1. LuFeNO (space group P4/mmm): r²SCAN+SOC N(E) within ~0.2 eV of EF 0.411 states/eV per atom, maximum local spin moment 3.586 μB, largest single-atom μ_orb (magnitude) 0.065 μB
2. Hg7 S2 Se2 Te3 (space group C2/m): hybrid DFT (HSE06) calculated band gap Eg 0.00 eV
3. ordered Mg₀.₅Cd₀.₅Ag (space group Fm3̄m): DFT (r2SCAN) average volume per atom 18.3 A^3/atom; vs expt.: volume 18.29 Å³/atom (diffraction)
4. ordered K₀.₅Na₀.₅O₃At (space group R3): DFT-PBEsol conduction-band effective mass 0.28 m0
5. ordered AuBr₀.₅I₀.₅ (space group P4̄2₁m): HSE06+D3(BJ) min. optical phonon freq. at Γ (imag. as negative) 23.79 1/cm
6. As1 Zr2 (space group I4/mmm): SOGGA11 (remark: without LO-TO splitting) top zone-centre optical mode 262 1/cm
7. Zr6WPt (space group I4/mmm), at 4.5 GPa: DFT (LDA) N(E) within ~0.2 eV of EF 1.096 states/eV per atom
8. S1 Te1 (space group P1): DFT-PBEsol length of lattice vector a 4.057 angstrom, lattice constant b 4.184 angstrom, length of lattice vector c 10.48 angstrom, theoretical density 5.074 g/cm³, mean nearest-neighbor separation 2.383 angstrom, minimum pair distance r_min around Te sites 2.506 angstrom
9. Ba4ZnIn (space group P4/mmm), on the lattice of Sr4ZnIn: DFT-PBEsol ρλ along the c-axis 84.34 10⁻¹⁶ Ω m²
10. B2 VRu (space group Pm-3m): rSCAN average volume per atom 13.3 A^3/atom; vs expt.: volume 13.37 Å³/atom (diffraction)
11. ScCo2Sn (space group Fm-3m), +1.5% biaxial strain in the (001) plane: hybrid DFT (HSE06) magnetic moment per atom 0.77 μ_B/atom; vs expt.: unstrained ScCo2Sn (Fm-3m): saturation moment per atom 0.255 μB (at 4.2 or 5 K)
12. MgTi2Sn (space group P4/mmm): optB86b-vdW calculated band gap Eg 0.00 eV
13. Au1 Cr1 Se4 (space group P2/m): DFT (r2SCAN) formation enthalpy -0.41 eV per atom
14. Mg1 Pb2 S1 Se2 (space group Imm2): DFT-PBEsol min. optical phonon freq. at Γ (imag. as negative) 39.96 1/cm
15. Bi2 Ca1 Mg2 (space group P3̄m1): hybrid DFT (HSE06) calculated band gap Eg 1.07 eV
16. Al3BN2P2 (space group Cm): hybrid DFT (HSE06) average volume per atom 13.0 A^3/atom